First-principles data

According to r2SCAN meta-GGA, intermetallic Mg4La2PtLi (Amm2) has a computed band gap of 0.0 eV.

At the r2SCAN meta-GGA level, cobalt germanide (Co3Ge2) (P4/mmm) shows a volume of 12 Å3/atom.

At the rVV10 level, C10H8N2S (P-1) (remark: without LO-TO splitting) shows an ω_max(Γ) of 3131 cm^-1.

According to DFT (PBEsol), intermetallic Zr2FeAl3 (R-3m) (noncollinear tetrahedral spin configuration) has a D(E) averaged from about 0.4 eV below to about 0.4 eV above EF of 0.980 states/eV per atom, a highest spin magnetic moment among all atomic sites of 1.566 μB and a total energy with respect to the ferromagnetically initialised state of 20.39 meV per Fe atom.

At the rVV10 level, IrSnS4 (P2/m) shows a volume of 20 Å3/atom.

At the DFT (PBEsol) level, HgLi2SiS3Se (Cm) shows a computed band gap of 1.6 eV.

At the optPBE-vdW level, intermetallic TaMo (C2/m) shows a volume of 17 Å3/atom.

At the PET-OMat-S (machine-learned potential) level, intermetallic Pd2Co13 (P-1) shows a volume of 12 Å3/atom.

According to DFT (PBEsol), SrMgPd2Hg (I-4m2) has a bulk modulus K of 70 GPa.

According to r2SCAN meta-GGA, intermetallic VNi3 (P6_3/mmc) has a volume of 11 Å3/atom. In the lab, VNi3 (I4/mmm) shows a volume of 11.31 Å³/atom (diffraction).

According to r2SCAN meta-GGA, yttrium indium gallium oxide (Y4In3GaO12) (P-1) has a theoretical density of 6.386 g cm⁻³, an average nearest-neighbour interatomic distance of 2.113 Å, a unit-cell parameter a of 5.417 Å, a b-axis length of 5.753 Å, a c lattice constant of 8.025 Å and an average of the 6 shortest interatomic distances from the In site of 2.163 Å.

According to r2SCAN meta-GGA, In4AgCuAu2Te8 (Amm2) ((001) in-plane biaxial strain of +1%) has a strain energy Es of 0.920 meV per atom and a mean in-plane stress σ∥ (positive = tensile) of 0.457 GPa.